Calculated properties

compound & space group & expt. & method & bulk modulus B$_{0}$ [GPa] \\
\hline
perovskite CaO$_{3}$Sn & - & bulk modulus = 163 GPa (high-pressure diffraction) & r²SCAN+rVV10 & 170 \\
langasite-type Ca$_{3}$Ga$_{3}$O$_{14}$Si$_{2}$Ta & - & - & r2SCAN & 113 \\
Sc2PtSi & Fm-3m & - & r2SCAN & 120 \\
double perovskite Ca$_{3}$O$_{6}$W & - & - & r2SCAN & 132 \\
Ba7Sr8NbO16 & R-3m & - & r2SCAN & 84 \\
F$_{5}$KTe & Pbcm & - & r²SCAN+rVV10 & 18 \\
BiPt$_{2}$Y$_{5}$ & I4/mcm & - & r2SCAN & 68 \\
Pt$_{8}$Sb & I4/mmm & - & r2SCAN & 244 \\
Co$_{24}$Fe$_{7}$Sn & Pm-3m & - & r2SCAN & 199 \\
Ba$_{6}$O$_{8}$Zr & I4/mmm & - & r2SCAN & 85 \\
Tl2BaO2 & R-3m & - & r²SCAN+U+rVV10 & 38 \\
ZrMoN & P4/nmm & - & PBEsol & 263 \\
Ca$_{2}$O$_{3}$Ra & P-3m1 & - & r2SCAN & 93 \\
Pd4SnAs & P21/m & - & r2SCAN & 127 \\
CuPS & Pnma & - & r2SCAN & 88 \\
Sr3Ga2O6 & I4/mmm & - & r²SCAN+U & 126 \\
CdKNaO$_{7}$P$_{2}$ & P2$_{1}$/c & - & r2SCAN & 25 \\
CPtTi$_{3}$ & Cmcm & - & r2SCAN & 188 \\
CY$_{3}$ & Immm & - & r²SCAN+D4 & 58 \\
Be$_{2}$Zr & P6/mmm & - & r2SCAN & 123 \\
BPrPt$_{4}$ & P6/mmm & - & r2SCAN & 196 \\
Ag$_{2}$CuS$_{4}$Sn & I-42m & - & r²SCAN+rVV10 & 69 \\
AuGaPd$_{2}$ & P4/mmm & - & r²SCAN+rVV10 & 176 \\
AgCuF$_{3}$ & P2$_{1}$/c & - & r²SCAN+U+rVV10 & 91 \\